Compound & Symmetry & Case & Functional & Remark & Result & lab value \\
\hline
ordered MgSe0.25Te0.75 & P3m1 & -0.5% (0001) biaxial strain & DFT-LDA & without LO-TO splitting & highest optical phonon frequency at Γ 311 cm⁻¹ & - \\
ordered Ge0.25Si0.75O2 & C2/m & - & DFT (PBE) & - & volume per atom 8.4 Å³/atom & - \\
La3Mn3Al2C2 & P-4m2 & pressure: 8 GPa & DFT (PBEsol) & - & volume per atom 17.2 Å³/atom & - \\
In2NP & P3m1 & +3% shear strain between [1-100] and [0001] & DFT (PBE) & without LO-TO splitting & highest optical phonon frequency at Γ 467 cm⁻¹ & - \\
MnTe & P63/mmc & at 6 GPa & HSE06 hybrid DFT & - & maximum site-projected spin moment 4.081 μ_B & MnTe (P63/mmc): ordered moment 4.62 μB (for Mn, at 2 K, by neutron diffraction, on a single crystal) \\
CaMg2Sb2 & P-3m1 & - & DFT (PBEsol) & - & volume per atom 27.9 Å³/atom & volume 28.51 Å³/atom (diffraction) \\
B2 TaMo & - & +1.5% (111) biaxial strain & DFT (PBE) & - & density of states N(E) averaged over approximately EF ± 0.2 eV 0.652 states/eV per atom; mean magnitude of the group velocity on the Fermi surface 7.290 10⁵ m/s; E(ε) − E(0) 6.551 meV/atom; mean in-plane stress (negative in compression) 4.417 GPa & - \\
SnGeSiN4 & Pm & +2% (001) biaxial strain, out-of-plane dimension fixed & DFT (PBE) & doubtful & directional harmonic mean hole mass ⟨1/mh*⟩⁻¹ 2.056 mₑ; E(ε) − E(0) 11.41 meV/atom & - \\
trigonal K2GeF6 & - & -0.75% [0001] uniaxial strain & DFT (PBEsol) & - & E(ε) − E(0) 0.266 meV/atom; uniaxial stress (+ tensile, − compressive) -0.327 GPa & - \\
Pb3Hg3Zn2Se8 & Cmm2 & - & DFT (PBEsol) & doubtful & electron effective mass 0.29 mₑ & - \\
GeSi5 & I-4m2 & pressure: 1 GPa & DFT-LDA & - & volume per atom 19.7 Å³/atom & - \\
RhNi2Cu & Cmmm & - & DFT-LDA & - & volume per atom 11.2 Å³/atom & - \\
TiWAl6 & P4/mmm & -2.4% biaxial strain in the (001) plane & DFT (PBE) & without LO-TO splitting & highest optical phonon frequency at Γ 399 cm⁻¹ & - \\
ScInO3 & R3c & -3% (0001) biaxial strain & PET-OMAD-S (machine-learned potential) & - & volume per atom 11.8 Å³/atom & - \\
NiAs-type TiAs & - & initial structure: NiAs type & DFT-LDA & - & density of states N(E) averaged over approximately EF ± 0.2 eV 0.837 states/eV per atom; mean magnitude of the group velocity on the Fermi surface 2.870 10⁵ m/s; Voigt–Reuss–Hill shear modulus 72.81 GPa; Hill Young's modulus EH 185.3 GPa; elastic tensor component C11 188.0 GPa; elastic tensor component C12 78.88 GPa & - \\
ordered PbZr0.5Ti0.5O3 & R3m & - & rSCAN & doubtful: it includes the strain energy of another functional's geometry & E_f -2.62 eV atom⁻¹ & - \\
Ni3CuIn2 & P-6m2 & pressure: 3 GPa & DFT (PBEsol) & - & ΔV/V0 -1.896 % & - \\
ordered K0.5Na0.5Ta0.5Nb0.5O3 & Pmmm & - & DFT (PBEsol) & - & calculated bandgap 1.70 eV & - \\
ordered Zr0.5Ti0.5N & P4/mmm & +1% [001] uniaxial strain, lateral dimensions fixed & PET-OMat-S (machine-learned potential) & - & E(ε) − E(0) 1.682 meV/atom; uniaxial stress (+ tensile, − compressive) 4.733 GPa & - \\
beta-Li3VO4 & - & - & TPSS & doubtful: it includes the strain energy of another functional's geometry & E_f -2.35 eV atom⁻¹ & - \\
Cd3MnS4 & Amm2 & - & DFT (PBEsol) & - & maximum site-projected spin moment 4.175 μ_B; directional harmonic mean hole mass ⟨1/mh*⟩⁻¹ 0.315 mₑ & - \\
ordered Sn0.4Si0.6 & C2/m & shear strain of +2.4% between the [001] and [010] directions & GFN1-xTB (tight binding) & - & E(ε) − E(0) 1.374 meV/atom; shear stress σs 0.738 GPa & - \\
NbWMo2S8 & P3m1 & +2% biaxial strain in the (0001) plane, other dimensions held & GFN1-xTB (tight binding) & - & density of states N(E) averaged over approximately EF ± 0.4 eV 0.246 states/eV per atom; E(ε) − E(0) 8.274 meV/atom; mean in-plane stress (negative in compression) 3.616 GPa & - \\
Ga4TeSeS2 & Pm & - & rSCAN & doubtful & electron effective mass 0.35 mₑ & - \\
TaMo2CN2 & Cm & - & DFT (PBEsol) & - & E_f -0.70 eV atom⁻¹ & - \\
Cd3Zn3SSe5 & P3m1 & - & DFT (PBE) & - & softest optical mode frequency at q = 0 (negative if unstable) 24.06 cm⁻¹ & - \\
LuAgPF & R3m & at 8 GPa & vdW-DF-cx & - & calculated Eg (direct) 0.763 eV & - \\
SrPbTi2O6 & P4/mmm & -2% (001) biaxial strain & DFT-LDA & - & calculated bandgap 1.75 eV & Pb0.5Sr0.5TiO3 (alloy): optical gap 3.55 eV (film) \\
NaPSeTe & P3m1 & - & DFT (PBEsol) & - & E_f -0.09 eV atom⁻¹ & - \\
CSi13 & R3 & - & PET-OMAD-S (machine-learned potential) & without LO-TO splitting & highest optical phonon frequency at Γ 671 cm⁻¹ & - \\
TaVN2 & P-3m1 & - & DFT (PBE) & - & E_f -0.96 eV atom⁻¹ & - \\
MgTiO3 & I4/mcm & - & DFT (PBE) & - & volume per atom 10.6 Å³/atom & MgTiO3 (R-3): volume 10.26 Å³/atom (diffraction) \\